First-principles data

| Compound | Space group | System | Functional | Remark | Result | lab value |
|---|---|---|---|---|---|---|
| ordered Sn<sub>0.0625</sub>Ge<sub>0.0625</sub>Si<sub>0.875</sub> | P-42m | - | GFN1-xTB (tight binding) | - | C<sub>44</sub> 52.05 GPa | - |
| Ru<sub>5</sub>Cu<sub>2</sub>Al<sub>7</sub> intermetallic | P4/mmm | - | PET-OMat-S (machine-learned potential) | - | C<sub>44</sub> 103.1 GPa; Poisson's ratio ν<sub>H</sub> in the Hill approximation 0.270; longitudinal sound velocity v<sub>l</sub> (polycrystalline) 6.323 km s⁻¹; transverse sound velocity v<sub>t</sub> of the polycrystalline aggregate 3.551 km s⁻¹; θ<sub>D</sub>^el 494.3 K | - |
| TiWCu2 | P4mm | - | SevenNet-0 (machine-learned potential) | doubtful: it relaxed to a cell whose proportions differ from the given one's by over 8% | C<sub>44</sub> 70.44 GPa; Poisson's ratio ν<sub>H</sub> in the Hill approximation 0.383; longitudinal sound velocity v<sub>l</sub> (polycrystalline) 4.920 km s⁻¹; transverse sound velocity v<sub>t</sub> of the polycrystalline aggregate 2.140 km s⁻¹; θ<sub>D</sub>^el 299.0 K | - |
| Ir<sub>4</sub>Mn<sub>3</sub>Al intermetallic | Im-3m | - | PBEsol | - | C<sub>44</sub> 165.7 GPa; highest spin moment of any atom 3.306 μ_B | - |
| calcium titanium manganese oxide (Ca<sub>2</sub>TiMnO<sub>6</sub>) | P4/mmm | - | PET-OMat-S (machine-learned potential) | - | C<sub>44</sub> 95.05 GPa; Poisson's ratio ν<sub>H</sub> in the Hill approximation 0.238; longitudinal sound velocity v<sub>l</sub> (polycrystalline) 8.562 km s⁻¹; transverse sound velocity v<sub>t</sub> of the polycrystalline aggregate 5.017 km s⁻¹; θ<sub>D</sub>^el 738.0 K | - |
| Li<sub>3</sub>AsO<sub>4</sub> (lithium arsenate) | I4/mmm | - | SevenNet-0 (machine-learned potential) | - | C<sub>44</sub> 88.19 GPa; Poisson's ratio ν<sub>H</sub> in the Hill approximation 0.177; longitudinal sound velocity v<sub>l</sub> (polycrystalline) 7.081 km s⁻¹; transverse sound velocity v<sub>t</sub> of the polycrystalline aggregate 4.436 km s⁻¹; θ<sub>D</sub>^el 703.9 K | - |
| Mg2SSe | P-4m2 | - | CHGNet 0.3.0 (machine-learned potential) | - | C<sub>44</sub> 10.11 GPa; Poisson's ratio ν<sub>H</sub> in the Hill approximation 0.439; longitudinal sound velocity v<sub>l</sub> (polycrystalline) 4.773 km s⁻¹; transverse sound velocity v<sub>t</sub> of the polycrystalline aggregate 1.573 km s⁻¹; θ<sub>D</sub>^el 182.0 K | - |
| Pt<sub>3</sub>Fe intermetallic | Pm-3m | on the lattice of Ni3Fe | PBE | - | C<sub>44</sub> 378.0 GPa; highest spin moment of any atom 2.440 μ_B | unstrained Pt3Fe (phase not stated): ordered moment 3.3 μB (for Fe) |
| O<sub>2</sub>STiY | P4/mmm | - | MACE-MPA-0 (machine-learned potential) | - | C<sub>44</sub> 24.46 GPa; Poisson's ratio ν<sub>H</sub> in the Hill approximation 0.334; longitudinal sound velocity v<sub>l</sub> (polycrystalline) 6.566 km s⁻¹; transverse sound velocity v<sub>t</sub> of the polycrystalline aggregate 3.281 km s⁻¹; θ<sub>D</sub>^el 447.9 K | - |
| Ni (nickel) | Fm-3m | - | PBEsol | - | C<sub>44</sub> 145.8 GPa; highest spin moment of any atom 0.644 μ_B; transverse sound velocity v<sub>t</sub> of the polycrystalline aggregate 3.332 km s⁻¹; θ<sub>D</sub>^el 507.9 K | C44 125 GPa (fcc), ordered moment 0.6 μB (fcc, for Ni, 0 K, neutron diffraction), transverse speed of sound 2990 m/s, Debye temperature 450 K (calorimetric, low-temperature limit) |
| fcc rhodium | - | - | LAK | - | C<sub>44</sub> 161.3 GPa; Poisson's ratio ν<sub>H</sub> in the Hill approximation 0.251; longitudinal sound velocity v<sub>l</sub> (polycrystalline) 5.847 km s⁻¹; transverse sound velocity v<sub>t</sub> of the polycrystalline aggregate 3.373 km s⁻¹; θ<sub>D</sub>^el 456.9 K | C44 184 GPa (single crystal), Poisson's ratio 0.26 (polycrystal, 295 K), longitudinal speed of sound 6190 m/s, transverse speed of sound 3465 m/s, or 3.465 km/s (polycrystal, 293 K), Debye temperature 478 K (from elastic constants) |
| Y2Sc2InN5 | R3m | - | SevenNet-l3i5 (machine-learned potential) | - | C<sub>44</sub> 90.55 GPa; Poisson's ratio ν<sub>H</sub> in the Hill approximation 0.270; longitudinal sound velocity v<sub>l</sub> (polycrystalline) 7.395 km s⁻¹; transverse sound velocity v<sub>t</sub> of the polycrystalline aggregate 4.154 km s⁻¹; θ<sub>D</sub>^el 582.8 K | - |
| B2 RhY | - | - | LDA | - | C<sub>44</sub> 41.38 GPa; Poisson's ratio ν<sub>H</sub> in the Hill approximation 0.370; longitudinal sound velocity v<sub>l</sub> (polycrystalline) 4.635 km s⁻¹; transverse sound velocity v<sub>t</sub> of the polycrystalline aggregate 2.105 km s⁻¹; θ<sub>D</sub>^el 265.7 K | - |
| PbSiF6 | R-3 | - | SevenNet-0 (machine-learned potential) | - | C<sub>44</sub> 22.86 GPa; Poisson's ratio ν<sub>H</sub> in the Hill approximation 0.149; longitudinal sound velocity v<sub>l</sub> (polycrystalline) 2.564 km s⁻¹; transverse sound velocity v<sub>t</sub> of the polycrystalline aggregate 1.646 km s⁻¹; θ<sub>D</sub>^el 215.1 K | - |
| cadmium mercury zinc telluride (CdHgZnTe<sub>3</sub>) | P3m1 | - | PBEsol | - | C<sub>44</sub> 14.30 GPa; Poisson's ratio ν<sub>H</sub> in the Hill approximation 0.337; longitudinal sound velocity v<sub>l</sub> (polycrystalline) 3.146 km s⁻¹; transverse sound velocity v<sub>t</sub> of the polycrystalline aggregate 1.561 km s⁻¹; θ<sub>D</sub>^el 164.1 K | - |
| Cu<sub>5</sub>Pt<sub>3</sub> intermetallic | P-6m2 | - | EAM (force field) | - | C<sub>44</sub> 31.32 GPa; Poisson's ratio ν<sub>H</sub> in the Hill approximation 0.411; longitudinal sound velocity v<sub>l</sub> (polycrystalline) 3.865 km s⁻¹; transverse sound velocity v<sub>t</sub> of the polycrystalline aggregate 1.505 km s⁻¹; θ<sub>D</sub>^el 216.7 K | - |